Substitutional W on the Cd site in rock-salt CdS (1 in every 16 substituted) was studied in r2SCAN50 (remark: doubtful: the moment doesn't fit the electron count, so bands are partly filled on this k-mesh), where its theoretical widest gap in the density of states around EF equals 2.136 eV, its theoretical energy separation between the highest filled and lowest empty states equals 0.000 eV, its total spin magnetic moment of the cell equals 3 μ_B and its largest local spin magnetic moment μ_spin equals 2.203 μ_B. Measurements on undoped CdS (hexagonal (greenockite)) find a band gap of 2.42 eV (direct).
Substitutional Gd on the Mo site in ε-MoO3 (1 in every 8 substituted) was studied in DFT-HSE06 (remark: doubtful), where its theoretical widest gap in the density of states around EF equals 2.338 eV. Measurements on undoped MoO3 (Pnma) find a band gap of 2.9 eV.
Within DFT-PBEsol, a neutral Pd-on-Pt antisite (site 3 of 4) in Ti2PtPdGe2 [Pm] (48-atom cell) is found to have a theoretical widest gap in the density of states around EF of 0.834 eV and a theoretical energy separation between the highest filled and lowest empty states of 0.834 eV.
Within r2SCAN+D3(BJ)-ATM, substitutional Ge on the As site (site 1 of 2) in As3 Ga5 In1 P3 [No. 25] (1 in every 6 substituted) is found to have a theoretical widest gap in the density of states around EF of 0.929 eV and a theoretical energy separation between the highest filled and lowest empty states of 0.000 eV.
Within TASK, substitutional Re on the Si site in orthorhombic BeSiN2 (1 in every 8 substituted) is found to have a theoretical widest gap in the density of states around EF of 2.396 eV and a theoretical energy separation between the highest filled and lowest empty states of 0.802 eV.
Within r2SCAN50, Cd2BiAsO6 [Cmc21] is found to have a theoretical widest gap in the density of states around EF of 6.614 eV and a theoretical energy separation between the highest filled and lowest empty states of 6.614 eV.
Cd1 Cu2 S4 Si1 [No. 31] was studied in r2SCAN+rVV10, where its theoretical widest gap in the density of states around EF equals 1.452 eV and its theoretical energy separation between the highest filled and lowest empty states equals 1.452 eV. Measurements on Cd1 Cu2 S4 Si1 (Pmn21) find a band gap of 2.45 eV (orthorhombic).
Cd5 S3 Se2 [No. 5] was studied in M11, where its theoretical widest gap in the density of states around EF equals 6.242 eV and its theoretical energy separation between the highest filled and lowest empty states equals 6.242 eV.
Substitutional Se on the S site (site 2 of 3) in Ge1 S3 Sn1 [No. 14] (1 in every 24 substituted) was studied in DFT-HSE06, where its theoretical widest gap in the density of states around EF equals 2.124 eV and its theoretical energy separation between the highest filled and lowest empty states equals 2.124 eV. Experimentally, undoped Ge1 S3 Sn1 (P21/c) has a band gap of 2.23 eV.
Substitutional Sn on the Sb site (site 1 of 2) in Ba3 O1 Sb2 [No. 55] (1 in every 16 substituted) was studied in DFT-HSE06 (remark: doubtful: a missing or small moment may come from starting with too little spin, or none), where its theoretical widest gap in the density of states around EF equals 0.427 eV and its theoretical energy separation between the highest filled and lowest empty states equals 0.000 eV.
Within HISS, a 2D sheet of Ga2 S3 is found to have a theoretical widest gap in the density of states around EF of 3.456 eV and a theoretical energy separation between the highest filled and lowest empty states of 3.456 eV.
Mg3 N2 [No. 206] was studied in RS-DDH, where its theoretical widest gap in the density of states around EF equals 3.116 eV and its theoretical energy separation between the highest filled and lowest empty states equals 3.116 eV. In the lab, it shows a band gap of 2.8 eV.
Substitutional H on the O site (4-fold site) in perovskite SrSnO3 [No. 62] (1 in every 24 substituted) was studied in DFT-r2SCAN, where its theoretical widest gap in the density of states around EF equals 2.837 eV and its theoretical energy separation between the highest filled and lowest empty states equals 0.000 eV. Experiment gives undoped SrSnO3 (Pnma) a band gap of 4.0 eV (approximate value).
Al8 As1 Cs8 Te15 [No. 1] was studied in DFT-r2SCAN, where its theoretical widest gap in the density of states around EF equals 1.667 eV and its theoretical energy separation between the highest filled and lowest empty states equals 0.859 eV.
Within DD-RSH-CAM, substitutional Si on the P site (site 4 of 4) in Al3 As2 In3 P4 [No. 156] (1 in every 12 substituted) is found to have a theoretical widest gap in the density of states around EF of 1.334 eV and a theoretical energy separation between the highest filled and lowest empty states of 0.000 eV.
Within DD-RSH-CAM, substitutional Fe on the Ga site in Ga2 S2 Te1 [No. 109] (1 in every 16 substituted) is found to have a theoretical widest gap in the density of states around EF of 2.783 eV, a theoretical energy separation between the highest filled and lowest empty states of 2.783 eV, a total spin magnetic moment of the cell of 5 μ_B and a largest local spin magnetic moment μ_spin of 4.161 μ_B.
Within mBJ, 4H-ZnS [No. 186] is found to have a theoretical widest gap in the density of states around EF of 3.769 eV and a theoretical energy separation between the highest filled and lowest empty states of 3.769 eV. When ZnS (P63mc) is measured, the band gap is 3.85 eV (4H).
Substitutional P on the Sb site in Fr1 Na2 S4 Sb1 [No. 121] (1 in every 4 substituted) was studied in DFT-HSE06, where its theoretical widest gap in the density of states around EF equals 3.188 eV and its theoretical energy separation between the highest filled and lowest empty states equals 3.188 eV.
Within DSH, substitutional Cu on the In site (site 2 of 2) in ε-InSe (1 in every 16 substituted) is found to have a theoretical widest gap in the density of states around EF of 0.663 eV and a theoretical energy separation between the highest filled and lowest empty states of 0.589 eV. As measured, undoped InSe (P-6m2) has a band gap of 1.31 eV (4 K, near-band-edge photoluminescence peak).
Within DD-RSH-CAM, a neutral O interstitial in B-Ta2O5 (28-atom simulation cell) is found to have a theoretical widest gap in the density of states around EF of 5.203 eV and a theoretical energy separation between the highest filled and lowest empty states of 5.203 eV. In the lab, undoped Ta2O5 (phase not stated) shows a band gap of 3.9 eV.
Within DFT-HSE06, TeO2 [C2/c] is found to have a theoretical widest gap in the density of states around EF of 3.756 eV and a theoretical energy separation between the highest filled and lowest empty states of 3.756 eV. As measured, TeO2 (α, P41212) has an optical gap of 3.75 eV.
Substitutional Mo on the Cd site in As2 Cd1 [No. 98] (1 in every 16 substituted) was studied in DD-PBE0 (remark: doubtful: the run may have ended in a false, metastable or unconverged electronic or spin state), where its theoretical widest gap in the density of states around EF equals 0.593 eV, its theoretical energy separation between the highest filled and lowest empty states equals 0.593 eV, its total spin magnetic moment of the cell equals 2 μ_B and its largest local spin magnetic moment μ_spin equals 1.775 μ_B. As measured, undoped As2 Cd1 (I4122) has a band gap of 1.0 eV (approximate value, crystalline).
Within AM05, a sheet of HfSn4SSe9 is found to have a theoretical widest gap in the density of states around EF of 0.312 eV and a theoretical energy separation between the highest filled and lowest empty states of 0.312 eV.
Substitutional Se on the Sn site in chalcopyrite ZnSnP2 (1 in every 10 substituted) was studied in B3PW91, where its theoretical widest gap in the density of states around EF equals 1.736 eV and its theoretical energy separation between the highest filled and lowest empty states equals 1.736 eV. In experiments on undoped ZnSnP2 (chalcopyrite, I-42d), the band gap is 1.45 eV.
Zr substituting for Zn in ZnTe [P6422] (1 in 12) was studied in DD-PBE0 (remark: doubtful: the moment doesn't fit the electron count, so bands are partly filled on this k-mesh), where its theoretical widest gap in the density of states around EF equals 0.480 eV, its theoretical energy separation between the highest filled and lowest empty states equals 0.000 eV, its total spin magnetic moment of the cell equals 1.5 μ_B and its largest local spin magnetic moment μ_spin equals 0.839 μ_B. When undoped ZnTe (F-43m) is measured, the band gap is 2.39 eV (2 K).
A neutral Sr interstitial in Ge1 O4 Sr2 [No. 139] (35-atom simulation cell) was studied in DFT-r2SCAN, where its theoretical widest gap in the density of states around EF equals 2.361 eV and its theoretical energy separation between the highest filled and lowest empty states equals 1.700 eV.
Substitutional P on the N site in beta-TaNO (1 in every 16 substituted) was studied in DFT-HSE06, where its theoretical widest gap in the density of states around EF equals 2.207 eV and its theoretical energy separation between the highest filled and lowest empty states equals 2.207 eV. In the lab, undoped TaNO (P21/c) shows a band gap of 2.4 eV (powder, diffuse reflectance).
Ba2 Hf3 O8 [No. 12] was studied in revPBE0, where its theoretical widest gap in the density of states around EF equals 6.610 eV and its theoretical energy separation between the highest filled and lowest empty states equals 6.610 eV.
F2 Mn1 O6 S2 [No. 147] was studied in DFT-HSE06, where its theoretical widest gap in the density of states around EF equals 6.135 eV, its theoretical energy separation between the highest filled and lowest empty states equals 6.135 eV and its largest local spin magnetic moment μ_spin equals 4.473 μ_B.
C6 Si5 Sn1 [No. 8] was studied in mBJ, where its theoretical widest gap in the density of states around EF equals 2.856 eV and its theoretical energy separation between the highest filled and lowest empty states equals 2.856 eV.
Substitutional As on the Bi site (site 1 of 2) in Bi1 O2 [No. 52] (1 in every 16 substituted) was studied in RS-DDH, where its theoretical widest gap in the density of states around EF equals 2.159 eV and its theoretical energy separation between the highest filled and lowest empty states equals 2.159 eV. In the lab, undoped Bi1 O2 (C2/c) shows a band gap of 2.0 eV (powder).
Within r2SCAN+D4, substitutional S on the N site (5-fold site) in Ca7 Mg2 N6 [No. 12] (1 in every 12 substituted) is found to have a theoretical widest gap in the density of states around EF of 0.908 eV and a theoretical energy separation between the highest filled and lowest empty states of 0.364 eV.